DFT results

1. MgCaSbI (No. 166): HSE06+D3 unit cell dimension a 4.606 angstrom, cell length c 43.86 angstrom, mass per unit volume 3.871 g/cm³, avg. NN distance rNN 2.988 angstrom
2. SnCdPAs (No. 24): DFT (r2SCAN) effective mass of electrons 0.03 m_e
3. AuKCs2F6 (No. 225): PBEsol+SOC (remark: doubtful: a missing or small moment may come from starting with too little spin, or none) density of states within about 0.2 eV of the Fermi energy 1.048 states/eV per atom
4. Pd2Ti (No. 139): DFT (r2SCAN) E_form -0.7 eV atom⁻¹
5. LuScB4 (Pmmm): DFT (r2SCAN) volume 11 Å³ per atom
6. rutile germanium dioxide, +1.6% [110] uniaxial strain: DFT-PBEsol calculated Eg 1.5 eV; vs observed: unstrained GeO2 (rutile, P42/mnm): band gap 4.68 eV
7. Ga2SeTe2 (No. 9), ε_biax = -1% in the (010) plane: evGW0@r2SCAN calculated Eg 2.2 eV; vs observed: unstrained Ga2SeTe2 (defect zincblende with ordered vacancy planes, F-43m): band gap 1.22 eV (optical transmission and reflectance)
8. ilmenite-type MgSnO3 (R-3): r2SCAN+D3(BJ) highest zone-center phonon frequency of the computed cell 648.1 1/cm